DFT results

| Formula | Symmetry | System | Method | Remark | Result | experimental value |
|---|---|---|---|---|---|---|
| ClCsI2Sn | Pnma | - | r2SCAN+rVV10, averaged at 300 K | - | mean hole effective mass mh* 1.49 m0 | - |
| silicon dichloride (SiCl2) | Cmcm | - | r2SCAN+rVV10 | - | volume per atom 28.6 Å³/atom | SiCl2 (C2/c): volume 30.35 Å³/atom (293 K, diffraction) |
| calcium iridium silicide CaIr2Si2 | I4/mmm | - | r2SCAN meta-GGA | - | calculated density 9.59 g/cm3; decomposition energy ΔEd (compound minus competing phases) -115 meV atom⁻¹; density of states at the Fermi level 0.25 per eV per atom | - |
| double perovskite Ba2DyO6Ta | I4/m | - | r2SCAN meta-GGA | - | volume per atom 15.1 Å³/atom | - |
| Ac3ZrBi2Sb3 | P63/mcm | - | r2SCAN+rVV10 | - | volume per atom 31.7 Å³/atom | - |
| cobalt ditelluride (CoTe2) | R-3m | - | r2SCAN+rVV10 | - | heat of formation -0.14 eV/atom | CoTe2 (Pnnm): formation enthalpy -19.5 kcal/mol, or -0.282 eV/atom (measured at 603-723 K, corrected to 298 K with estimated heat capacity change, emf cell) |
| strontium metaborate (SrB2O4) | Pbcn | compare: structure | LDA against the same structure | - | LDA energy above the lower-energy polymorph in the trial report 70 meV atom⁻¹ | - |
| barium platinum iodide Ba2Pt2I | P6_3/mmc | - | r2SCAN+rVV10 | the magnetic order is undecided | net magnetic moment μ 0.04 μ_B/atom | - |
| AgF5Ge | I-4 | - | r2SCAN+rVV10 | - | calculated Kane energy at the minimum direct band gap 0.05 eV | - |
| Ba3S2Se | P-3m1 | - | a calculation of effective masses (r2SCAN on HSE06's structure, without spin-orbit coupling) | - | mean hole effective mass mh* 1.13 m0; m*_DOS,e 1.08 m0; smallest principal value of the conduction-band effective mass tensor 0.44 m0; maximum directional electron effective mass 0.45 m0; energy separation to the next conduction band at the CBM 2.01 eV; m*_DOS,h 2.13 m0 | - |
| ThIr3B2 | P6/mmm | - | r2SCAN+rVV10 | - | volume per atom 13.8 Å³/atom | volume 13.84 Å³/atom (diffraction) |
| TaTc | Pm-3m | - | r2SCAN meta-GGA | - | heat of formation -0.58 eV/atom | - |
| SrPbS2 | I41/amd | - | r2SCAN meta-GGA | - | calculated density 5.49 g/cm3; crystal binding energy relative to isolated atoms 4.20 eV/atom | - |
| Pb2In2Te3 | R-3m | - | optB88-vdW | - | calculated electronic band gap 0.19 eV | - |
| alpha-ZrNCl | Pmmn | - | HSE06+D3 | - | calculated direct gap Eg^dir 2.94 eV; calculated density 4.11 g/cm3; decomposition energy ΔEd (compound minus competing phases) 72 meV atom⁻¹ | ZrNCl (R-3m): smallest direct gap 3.4 eV (at an unstated temperature, by optical absorption) |
| NaLi6TaO6 | R-3m | - | r2SCAN meta-GGA | - | net magnetic moment μ 0.00 μ_B/atom | - |
| copper titanium selenide Cu4TiSe4 | P-43m | - | r2SCAN meta-GGA | - | calculated density 5.80 g/cm3; decomposition energy ΔEd (compound minus competing phases) 6 meV atom⁻¹; crystal binding energy relative to isolated atoms 3.95 eV/atom | - |
| rubidium mercury scandium telluride RbHgScTe3 | Cmcm | - | r2SCAN, of the electrons alone, at long wavelengths | - | index of refraction (n) 2.814; birefringence magnitude 0.866 | - |
| calcite-type indium borate | - | temperature: 300 | Boltzmann equation in PET-OMAD, on a structure that the potential relaxed and DFT didn't | - | mean phonon thermal conductivity κph at 300 K from the Peierls-Boltzmann equation with a learned interatomic potential 15.67 W/(m·K); highest principal lattice thermal conductivity at 300 K from the Peierls–Boltzmann equation with a machine-learned force field 16.23 W/(m·K); MLIP-BTE phonon thermal conductivity at 300 K, minimised over all directions 15.39 W/(m·K); ratio of maximum to minimum directional lattice thermal conductivity at 300 K from the Boltzmann transport equation with a machine learning interatomic potential 1.05; average isotopically pure lattice thermal conductivity at 300 K (BTE, machine-learning potential) 15.78 W/(m·K); phonon ⟨Γ/ω⟩ at 300 K (MLIP, BTE) 1.2 % | - |
| intermetallic Li2AlSn4 | P4/mbm | - | r2SCAN meta-GGA | - | net magnetic moment μ 0.00 μ_B/atom | - |
| niobium antimonide NbSb | P-6m2 | - | r2SCAN+rVV10 | - | net magnetic moment μ 0.00 μ_B/atom | - |
| intermetallic Ru2MoGa | Fm-3m | - | r2SCAN meta-GGA | - | calculated density 10.79 g/cm3; crystal binding energy relative to isolated atoms 5.44 eV/atom; density of states at the Fermi level 0.545 per eV per atom | - |
| scandium ruthenium antimonide ScRuSb | Pnma | - | DFT (PBE) | - | heat of formation -0.66 eV/atom | - |
| sodium alanate (NaAlH4) | P-6 | - | r2SCAN meta-GGA | - | volume per atom 13.6 Å³/atom | NaAlH4 (I41/a): volume 11.92 Å³/atom (diffraction) |
| beryllium sulfate (BeSO4) | I-4 | - | r2SCAN+rVV10 | - | heat of formation -2.02 eV/atom | formation enthalpy -2.0742 eV/atom (tetragonal, 298 K) |
| Ce2N2O | P-3m1 | - | Boltzmann equation in r2SCAN | - | orientation-averaged phonon thermal conductivity at 300 K from r²SCAN Boltzmann transport calculations 4.63 W/(m·K) | - |
| sodium lithium zinc selenide NaLiZnSe2 | Amm2 | - | r2SCAN meta-GGA | - | volume per atom 21.8 Å³/atom | - |
| B3BeLiN4 | P6_3/mmc | - | r2SCAN+rVV10 | - | heat of formation -1.25 eV/atom | - |
| pyrite-type rhodium disulfide | - | - | DFT (PBEsol) | - | volume per atom 15.1 Å³/atom | volume 14.40 Å³/atom (diffraction) |
| BiF6H | P-1 | - | r2SCAN+rVV10 | - | calculated electronic band gap 2.10 eV | - |
| Li2CuAs | P63/mmc | - | phonons alone in r2SCAN, at 300 K | - | electronic mean free path ℓ at T = 300 K calculated with r²SCAN 18.2 nm | - |
| sodium niobium sulfide NaNbS2 | P6_3/mmc | - | r2SCAN meta-GGA | without LO-TO splitting | highest-frequency Γ mode without LO–TO splitting 414 cm^-1 | - |